Simulation summary

We ran PBE+D3(BJ) on the (112̄0) face of As₃BIn₂ (No. 156) (4.1 Å film) and found that its theoretical band gap is 1.5 eV.
When RbCdF3 (Pm-3m) is calculated with RPBE, the theoretical band gap is 3.4 eV.
When the (112̄0) face of CdHgS₃Zn (No. 156) (4.1 Å film) is calculated with HSE06@PBE, the theoretical band gap is 2.8 eV.
When the (101̄0) face of CHfN₂Zr₂ (No. 164) (8.4 Å film) is calculated with r²SCAN, the theoretical band gap is 0.0 eV.
When WS2 (P63/mmc) is measured, the optical gap is 2.1 eV (monolayer). When a 2D slab of tungsten disulfide (No. 194) (2 layers) is calculated with r²SCAN, the theoretical band gap is 1.5 eV.
We ran revPBE on HfTa2O6 (I4/mmm) and found that its theoretical band gap is 0.0 eV.
We ran PBE0@PBE on C₂SiZr (No. 156) and found that its theoretical band gap is 2.0 eV.
When HfZrTa2Nb2N6 (Cm) is calculated with PBE, the theoretical band gap is 0.0 eV.
We ran PBE on ordered Al₀.₅In₁.₅CO (No. 156) and found that its theoretical band gap is 0.0 eV.
When the (11-20) surface of Al2CS (P3m1) (5.2 Å film) is calculated with HSE06@PBE, the theoretical band gap is 1.7 eV.
When the (11-20) surface of MgZn3S2Se2 (P3m1) (10.0 Å film) is calculated with PBE, the theoretical band gap is 2.2 eV.
In experiments on AlGaO3 (alloy, R-3c), the band gap is 6.45 eV (film, XPS energy-loss onset). We ran HSE06 on AlGaO₃ (No. 161) and found that its theoretical band gap is 5.8 eV.